When rhombohedral C2 Ti1 V1(101̄0) (#166) (5.2 Å thin film) is calculated with PET-OMat-S (machine-learned potential), the specific surface energy is 3.44 J m⁻². When triclinic O8 W3 Zr1 (#1) is calculated with PBE, the mean nearest-neighbour (NN) distance of tungsten for a coordination number of 7 is 2.088 Å. We ran SCAN on strontium-site yttrium in cubic Laves phase SrPt₂ (site fraction 1/8) (remark: doubtful: it includes the strain energy of another functional's geometry) and found that its substitution energy is -0.83 eV. When a sheet of Zr2PtSe2S4 is calculated with PBE, the VBM depth below vacuum is 6.04 eV. We ran PBEsol on tetragonal La1 Si1 Y1 (#139) and found that its lowest zone-center optical phonon frequency (negative if imaginary) is 55.60 1/cm. We ran LDA on rhombohedral Ga1 P6 Sb1 (#160) and found that its D(E) averaged from about 0.2 eV below to about 0.2 eV above E_F is 0.196 states/eV per atom. When rhombohedral C2 Si1 V1(112̄0) (#160) (6.2 Å thin film) is calculated with PET-OMAD-S (machine-learned potential), the specific surface energy is 2.32 J m⁻². When neutral interstitial fluorine in cubic Ge3 N4 (#220) (28 atoms/cell) is calculated with PBE, the total spin magnetic moment of the cell is 1 μB and the largest on-site spin moment is 0.092 μB. We ran PBEsol on O substituting for N (site 2 of 3) in Sc3InN4 (Fmmm) (1 in 16) (remark: doubtful: it includes the strain energy of another functional's geometry) and found that its substitution energy is -2.46 eV. We ran PET-MAD-S 1.6+D3(BJ) (machine-learned potential) on monoclinic S1 Sb4 Se3 Te2 (#8) and found that its volume per atom is 28.6 Å3/atom. We ran PBE on tetragonal ordered Sc₀.₈In₀.₂N (#87) and found that its incompressibility is 190 GPa. We ran LDA on orthorhombic Ge1 S1 Se1 Sn1 (#26) (remark: without LO-TO splitting) and found that its highest optical phonon frequency at Γ is 270 1/cm. We ran revTPSS on a neutral silicon-on-tungsten antisite in tetragonal WSi₂ (#139) (W-rich chemical potentials, 27 atoms per supercell, biaxial ε_∥ = -3.6% in (001)) (remark: doubtful: it includes the strain energy of another functional's geometry) and found that its formation energy is 5.26 eV. When rhombohedral Al2 Lu1 O6 Y1 (#146) is calculated with PBEsol, the low-frequency dielectric constant is 16.8. When CuNi11Al4 (Pm-3m) is calculated with PBE, the ΔE_f is -0.38 eV per atom. We ran SevenNet-0 (machine-learned potential) on rhombohedral K1 N1 O3(112̄0) (#160) (8.3 Å thin film) and found that its specific surface energy is 0.21 J m⁻². We ran PBE+D3(BJ) on monoclinic Mo1 Nb1 S3 Se1 (#8) and found that its mean layer spacing is 5.941 Å. We ran PBE on monoclinic F2 H1 Na3(001) (#12) (6.3 Å thin film) and found that its theoretical minimum direct band gap is 4.307 eV. When Al3Ga5Te2Se3S3 (P3m1) is calculated with PBE+D3(BJ), the density is 4.295 g/cm^3, the average nearest-neighbour interatomic distance is 2.453 Å, the a-axis lattice constant is 3.774 Å, the c-axis lattice parameter is 31.91 Å, the mean nearest-neighbour (NN) distance of gallium for a coordination number of 4 is 2.482 Å and the mean nearest-neighbour (NN) distance of aluminum for a coordination number of 4 is 2.459 Å. We ran PBEsol on orthorhombic Ge2 Si2 Ta1 Ti1 (#22) and found that its a-axis lattice constant is 4.867 Å, its lattice parameter b is 8.406 Å, its c-axis lattice parameter is 8.707 Å, its density is 8.023 g/cm^3, its average nearest-neighbour interatomic distance is 2.578 Å and its min. internuclear distance is 2.565 Å. When indium-site aluminum in trigonal Ga3 In1 S2 Se2 (#156) (site fraction 1/4) is calculated with PBE+D3(BJ), the substitution energy is -0.89 eV. When a two-dimensional structure of monoclinic ordered Bi₂S₀.₅Se₂.₅ (#12) (number of layers: 1) is calculated with PET-OMat-S+D3(BJ) (machine-learned potential), the cleavage energy E_cl is 0.34 J m⁻². When the (100) surface of beta-Ga2O3 (C2/m) (12.1 Å film) is calculated with PBE, the EA is 4.99 eV. When it is measured, the electron affinity is 4 eV (single crystal, (100) face, photoemission spectroscopy). When MoTe2 (P21/m) is calculated with LDA, the D(E) averaged from about 0.4 eV below to about 0.4 eV above E_F is 0.358 states/eV per atom.